First-principles data

| Crystal | Space group | Case | Method | Remark | Result | observed |
|---|---|---|---|---|---|---|
| In2Ga2N3Sb | R3m | - | r2SCAN+D3(BJ) | - | mean density of states in a window of roughly ±0.2 eV centred on EF 0.113 states/eV per atom | - |
| Mg2PtRhCu4 | I4/mmm | - | PBEsol | - | cell volume per atom 13.2 Å³/atom | - |
| ScCoFeGe2 | I-4m2 | (001) in-plane biaxial strain of -1.5% | r2SCAN | without LO-TO splitting | ω_max(Γ) 353 cm-1 | - |
| OsGa3 | P42/mnm | under 6 GPa pressure | PET-OMAD-S (machine-learned potential) | - | cell volume per atom 16.9 Å³/atom | - |
| BaNiO3 | P63mc | +1% biaxial strain in the (0001) plane | r2SCAN | doubtful | cell volume per atom 13.4 Å³/atom | unstrained BaNiO3 (P63mc): volume = 13.20 Å³/atom (diffraction) |
| Mg2Si2PSb3 | C2 | - | PBEsol | - | cell volume per atom 27.2 Å³/atom | - |
| α-O | - | under 6 GPa pressure | r2SCAN+D3(BJ) | - | magnetic moment 1.00 μ_B/atom | - |
| Y2Sc3AgSe8 | R3m | - | PBEsol | - | Debye temperature ΘD from the average sound velocity 186.8 K | - |